First-principles data

HfNI, atomically thin sheet, +1% biaxial strain in its plane | PET-OMat-S+D3(BJ) (machine-learned potential) | lowest zone-center optical phonon frequency (negative if imaginary) 61.12 1/cm
BaSrTi2O6 (Fm-3m, no. 225), at 20 GPa | GGA-PBEsol (remark: doubtful) | directionally averaged hole effective mass (harmonic mean) 1.055 mₑ
YGaAl2N4 (P3m1, no. 156), on the lattice of InGaAl2N4 | revPBE | electron effective mass m* 0.26 mₑ
ZrPtSe2Te2, atomically thin sheet | DFT-LDA | calculated band gap E_g 0.24 eV
HfZr2N3 (I4/mmm, no. 139), -1% biaxial strain in the (100) plane | GGA-PBE | electronic DOS in a window of about ±0.2 eV centered on the Fermi energy 0.299 states/eV per atom
Na2SnMoO6 (R-3) | GGA-PBEsol | elastic tensor component C13 88.21 GPa | elastic tensor component C33 221.6 GPa | elastic tensor component C44 24.00 GPa
GeSb2Te4 (I-4m2, no. 119) | r2SCAN+SOC (remark: doubtful: it includes the strain energy of another functional's geometry) | heat of formation 0.02 eV/atom [measured: GeSb2Te4 (phase not stated): formation enthalpy -92 kJ/mol, or -0.136 eV/atom]
rock salt SnSe, -1.5% uniaxial strain along [001] | DFT-LDA | V/N 26.0 Å3/atom [measured: unstrained SnSe (Fm-3m): volume 27.27 Å³/atom (diffraction)]
BAlP2 (P3m1) | DFT-LDA | calculated minimum direct band gap 1.183 eV
TiNi3GeSi3 (Pm, no. 6), +3% biaxial strain in the (001) plane | GGA-PBE | first-shell Ge bond distance (max.) 2.864 Å | out-of-plane strain normal to (001) -3.725 %
TiV2RuO6 (R3) | PET-OMat-S (machine-learned potential) | elastic tensor component C11 4.23 GPa | elastic tensor component C12 396.1 GPa | elastic tensor component C13 163.9 GPa | elastic tensor component C33 275.0 GPa | elastic tensor component C44 42.22 GPa
beta-Si3N4 (P63/m), -1% biaxial strain in the (10-10) plane | HSE06@PBE | calculated minimum direct band gap 6.173 eV [measured: unstrained Si3N4 (γ, spinel, Fd-3m): band gap 5.05 eV]
WMoTe4 (Pmma, no. 51) | LDA (VWN) | calculated minimum direct band gap 0.833 eV
B19 WIr | SevenNet-l3i5 (machine-learned potential) | heat of formation -0.32 eV/atom
Ga4TeSeS2 (P3m1, no. 156) | r2SCAN+rVV10 | electron effective mass m* 0.16 mₑ
AlB2N2P (Cm, no. 8) | rVV10 | directionally averaged hole effective mass (harmonic mean) 1.287 mₑ